Computed values

InPtAg2 [P4/mmm, No. 123] by DFT (r2SCAN) -> absorptive part of the interband relative permittivity at 0.5 eV 93, absorptive part of the interband relative permittivity at 0.75 eV 35, absorptive part of the interband relative permittivity at 1 eV 16, absorptive part of the interband relative permittivity at 1.25 eV 10, absorptive part of the interband relative permittivity at 1.5 eV 7.7, absorptive part of the interband relative permittivity at 2 eV 8.8
NbCr2MnO8 [Cmmm, No. 65] by r2SCAN+U -> magnitude of e²qQ/h at the Cr site 17.5 MHz, maximum chromium nuclear quadrupole resonance (NQR) frequency 9.63 MHz, electric field gradient (EFG) Vzz at niobium nuclei 9.78 ×10²¹ V/m², η of the EFG at Nb 0.07, magnitude of e²qQ/h at the Nb site 75.7 MHz, maximum niobium nuclear quadrupole resonance (NQR) frequency 12.6 MHz
La2MgCoZn [P4/mmm] by DFT (r2SCAN) -> ρλ product along the least favorable axis 17.4 ×10⁻¹⁶ Ω m²
La4CNCl2 [P2/m, No. 10] by DFT (r2SCAN) -> number of electrons in occupied 2p states per N atom 3.9, N 2p-band center vs. EF (occupied states) -3.17 eV, number of electrons in occupied 3p states per Cl atom 5.3, Cl 3p-band center vs. EF (occupied states) -6.59 eV
Bi2Ga2Ca [R-3m, No. 166] by r2SCAN+rVV10 -> Bi 6p-band center vs. EF (occupied states) -2.88 eV
Co3Cu [R-3m] by DFT (r2SCAN) -> volume-normalized absorption cross section of a small nanosphere in water (400–700 nm) 15 μm²/μm³, volume-normalized absorption cross section of a small nanosphere in water (700–1350 nm) 4.0 μm²/μm³
YMn3Ge2 [C2/m] by DFT (r2SCAN) -> plasma frequency 1.27 eV, rms Fermi velocity ⟨v_F²⟩^(1/2) 1.19 ×10⁵ m/s, ρ·λ 41.3 ×10⁻¹⁶ Ω m², lowest plasma frequency ωp 0.82 eV, ħω_p (max) 1.79 eV, ρ × λ (best axis) 22.0 ×10⁻¹⁶ Ω m²
SnF4 [Cmmm] by r2SCAN+rVV10 -> bulk modulus B 41 GPa
WCoYNaO6 [P2_1, No. 4] by r2SCAN+U -> m*_DOS (electrons) 7.3 m₀, effective density of states in the conduction band at 300 K 4.9e+20 cm⁻³, energy separation to the next conduction band of the same spin 0.05 eV, valence-band hole effective mass 4.2 m₀, mdh* 4.0 m₀, effective DOS Nv (T = 300 K) 2e+20 cm⁻³
NiSrSi2 [Cmcm, No. 63] by DFT (r2SCAN) -> elastic constant C44 76.9 GPa, elastic constant C55 47.7 GPa, elastic constant C66 66.6 GPa
NpBaRbO4 [I4mm, No. 107] by r2SCAN+U -> minimum Np–O interatomic distance 2.01 Å, minimum Ba–O interatomic distance 2.69 Å, minimum Rb–O interatomic distance 2.72 Å
strontium manganite (SrMnO3) [C2/c, No. 15] by r2SCAN+U -> magnitude of e²qQ/h at the Mn site 20.7 MHz, maximum manganese nuclear quadrupole resonance (NQR) frequency 5.65 MHz
NbCaNa2F8 [I-4m2, No. 119] by hybrid DFT (HSE06) -> calculated minimum direct band gap 2.19 eV
Fe2CuRbBr8 [C2/m, No. 12] by r2SCAN+U+rVV10 -> minimum Fe–Br interatomic distance 2.35 Å, minimum Cu–Br interatomic distance 2.52 Å, minimum Rb–Br interatomic distance 3.45 Å
SrPtS2O8 [C2/m, No. 12] by DFT (r2SCAN) -> magnitude of e²qQ/h at the S site 5.25 MHz, maximum sulfur nuclear quadrupole resonance (NQR) frequency 2.74 MHz
HoAu3Al7 [R-3c] by DFT (r2SCAN) -> plasma frequency 3.55 eV, rms Fermi velocity ⟨v_F²⟩^(1/2) 6.96 ×10⁵ m/s, ρ·λ 28.6 ×10⁻¹⁶ Ω m², lowest plasma frequency ωp 2.13 eV, ħω_p (max) 4.08 eV, ρ × λ (best axis) 22.3 ×10⁻¹⁶ Ω m²
Ga6Ce [P4/nbm, No. 125] by DFT (r2SCAN) -> cell volume per atom 19.9 Å^3/atom [expt.: volume = 20.07 Å³/atom (diffraction)]
PbLi2Rb3Cl9 [P-3m1, No. 164] by r2SCAN+rVV10 -> band center ε_3p − E_VBM of occupied Cl states -1.60 eV
RaN2H14B2 [Pnc2, No. 30] by r2SCAN+rVV10 -> in-plane conduction-band effective mass 0.62 m₀, m*_DOS (electrons) 0.59 m₀, effective density of states in the conduction band at 300 K 1.1e+19 cm⁻³, spacing of the two lowest CBs 0.70 eV, valence-band hole effective mass 2.2 m₀, in-plane hole effective mass 3.0 m₀
Ti3NbSn2N2 [P3m1] by DFT (r2SCAN) -> number of electrons in occupied 5p states per Sn atom 2.8, Sn 5p-band center vs. EF (occupied states) -3.75 eV, number of electrons in occupied 2p states per N atom 4.1, N 2p-band center vs. EF (occupied states) -5.82 eV
AlMnHf2 [P4/mmm, No. 123] by DFT (r2SCAN) -> formation energy from the elements -0.24 eV/atom
Al5Pt3La2 [Cmc2_1, No. 36] by DFT (r2SCAN) -> number of electrons in occupied 5d states per La atom 2.4, La 5d-band center vs. EF (occupied states) -2.78 eV, number of electrons in occupied 4f states per La atom 0.2, La 4f-band center vs. EF (occupied states) -2.08 eV, number of electrons in occupied 5d states per Pt atom 9.0, Pt 5d-band center vs. EF (occupied states) -3.87 eV
Nb10Si6C [P-31m, No. 162] by DFT (r2SCAN) -> bulk modulus B 212 GPa
Ga5InPd2 [Immm, No. 71] by DFT (r2SCAN) -> optical reflectivity R at 450 nm 70 %, optical reflectivity R at 550 nm 68 %, optical reflectivity R at 633 nm 70 %, optical reflectivity R at 650 nm 71 %